First-principles data

[DFT (r2SCAN)] La4Pt3Ga16 [P4/mmm]: maximum ρλ over the transport axes = 57.7 ×10⁻¹⁶ Ω m²
[r2SCAN + spin-orbit coupling] K2LiCuCl6 [P2_1/c]: energy separation of the spin-split valence bands = 0.00 meV, spin-splitting parameter α of the valence band = 0.00 eV Å, conduction band spin-splitting energy = 0.00 meV, conduction-band spin-splitting coefficient α = 0.00 eV Å
[DFT (r2SCAN)] Sr3Sn2O7 [I4/mmm]: modulus of rigidity (G) = 82.0 GPa, elastic modulus = 206 GPa, Poisson's ratio σ = 0.26, mass density = 5.96 g/cm^3, modulus of hydrostatic compression = 140 GPa, universal elastic anisotropy index = 0.08
[DFT (r2SCAN)] Fe3Pd3Pt2 [Pmmm]: local magnetic moment on Pt = 0.43 μ_B
[r2SCAN+rVV10] C12H30IN6NaO6 [R-3]: hull distance = 134 meV per atom, cohesive energy (E_coh) = 4.19 eV per atom, mass density = 1.74 g/cm^3, energy of formation including the spin-orbit interaction = -0.425 eV per atom
[r2SCAN+U] Ba2PuTiO6 [Fm-3m]: Ti quadrupolar coupling constant CQ (absolute value) = 1.99 MHz, highest Ti NQR frequency = 0.427 MHz, Vzz(O) = 1.15 ×10²¹ V/m², O quadrupolar asymmetry parameter ηQ = 0.37, O quadrupolar coupling constant CQ (absolute value) = 0.712 MHz, highest O NQR frequency = 0.208 MHz
[hybrid DFT (HSE06)] SrBi2S4 [Cmcm]: calculated electronic band gap = 1.56 eV
[r2SCAN+rVV10] PtPSe4 [C2/m]: interband ε2 at 3 eV = 18, interband ε2 at 5 eV = 9.6
[DFT (r2SCAN)] Ca2CoSi2 [C2/m]: number of 3d electrons per cobalt atom in filled states = 8.0, centre of gravity of the occupied Co 3d states with respect to the Fermi energy = -1.89 eV, number of 3p electrons per silicon atom in filled states = 3.5, centre of gravity of the occupied Si 3p states with respect to the Fermi energy = -2.42 eV
[DFT (r2SCAN)] BaAl2O4 [P2_12_12_1]: non-SOC r2SCAN band gap = 4.69 eV; vs experiment: BaAl2O4 (P63): optical gap = 6.5 eV (roughly, at 10 K, by ultraviolet excitation spectroscopy, on a powder)
[r2SCAN+U] Ca2VF8 [C2/m]: incompressibility = 75 GPa
[DFT (r2SCAN)] AcO(NO3) [Pmmn]: E_f = -1.81 eV per atom